hexagonal perovskite rubidium nickel chloride / optB88-vdW (remark: not the ground state) / volume per atom: 24 Å3/atom; vs experimental value: volume 24.74 Å³/atom (diffraction)
ordered In0.5Ga0.5N(11-20) surface (R3m, rhombohedral), 10.2 Å film / PW91 / E_vac − E_VBM: 5.2 eV